{"formula": "InGaSb2", "sg": "P3m1", "case": "+2% biaxial strain in the (0001) plane, other dimensions held", "xc": "WC", "strain energy E_s [meV/atom]": 8.359, "mean in-plane stress σ_∥ (positive = tensile) [GPa]": 2.002}
{"formula": "BaBPF10", "sg": "P-62m", "case": "+1% biaxial strain in the (0001) plane", "measured": "unstrained BaBPF10 (P-62m): a = 10.225, c = 6.154 Å (single crystal, 200 K, single-crystal X-ray diffraction)", "xc": "PBE", "cell parameter a [Å]": 10.71, "c-axis lattice parameter [Å]": 6.161, "ρ_calc [g/cm³]": 3.005, "average nearest-neighbor distance ⟨d_NN⟩ [Å]": 1.634, "smallest first-neighbour distance of barium [Å]": 2.673, "longest Ba–X distance (X = first-shell neighbor) [Å]": 3.029}
{"formula": "cubic Sr2TiSnO6", "sg": "Fm-3m", "xc": "PBE0", "remark": "doubtful: the k-points may have missed a band edge, or a crossing of bands", "computed E_gap [eV]": 5.46}
{"formula": "orthorhombic MgSiN2", "sg": "Pna21", "xc": "PBEsol", "directionally averaged hole effective mass (harmonic mean) [m0]": 1.400}
{"formula": "orthorhombic ordered RuCl1.5Br1.5", "sg": "Amm2", "xc": "rev-vdW-DF2", "cell volume per atom [Å^3/atom]": 24.1}
{"formula": "trigonal AlSb2PTe5", "sg": "P-3m1", "case": "P-3m1 site ordering, fraction of unlike pairs = 33%", "xc": "LDA", "remark": "doubtful: it includes the strain energy of another functional's geometry", "E − E(P3m1 ordering) [meV/atom]": -0.065}
{"formula": "cinnabar-type CdTe", "sg": "P3121", "case": "+1.5% biaxial strain in the (0001) plane", "xc": "MACE-MPA-0 (machine-learned potential)", "strain energy E_s [meV/atom]": 2.256, "mean in-plane stress σ_∥ (positive = tensile) [GPa]": 0.736}
{"formula": "trigonal B2NSb", "sg": "P3m1", "xc": "rev-vdW-DF2", "electronic density of states near the Fermi level (within about 0.2 eV) [states/eV per atom]": 0.239, "average band velocity magnitude at E_F [10⁵ m/s]": 4.023}